Simulation summary

* InClF2 [P42/mnm]: DFT-r2SCAN volume 17.7 Å³ per atom
* monoclinic disilver dimolybdate (Ag2Mo2O7) [C2/m, no. 12]: DFT-r2SCAN volume 15.7 Å³ per atom [experimental value: Ag2Mo2O7 (P-1): volume = 13.37 Å³/atom (diffraction)]
* Y2Cr2C3 [C2/m]: DFT-r2SCAN volume 13.7 Å³ per atom
* Zn3FeCr8S16 [R3m]: DFT-r2SCAN volume 17.8 Å³ per atom
* monoclinic ordered CaTe0.75S0.25 [P2/c, no. 13]: r2SCAN+rVV10 volume 29.6 Å³ per atom
* Sc3MgN [Cm]: DFT-r2SCAN volume 19.1 Å³ per atom
* orthorhombic Ta2Ge [Pnma, no. 62]: DFT-r2SCAN volume 16.9 Å³ per atom
* orthorhombic Rb2RhSe2 [Immm, no. 71]: r2SCAN+rVV10 volume 28.7 Å³ per atom
* cubic Cs2PaI6 [Fm-3m, no. 225]: r2SCAN+rVV10 volume 46.5 Å³ per atom
* orthorhombic Sr2MgMoN4 [Pmmn, no. 59]: DFT-r2SCAN volume 16.1 Å³ per atom
* monoclinic Sc4MgO [C2/c, no. 15]: DFT-r2SCAN volume 19.9 Å³ per atom
* CsTl2MoCl8 [P2/m]: r2SCAN+U+rVV10 volume 28.7 Å³ per atom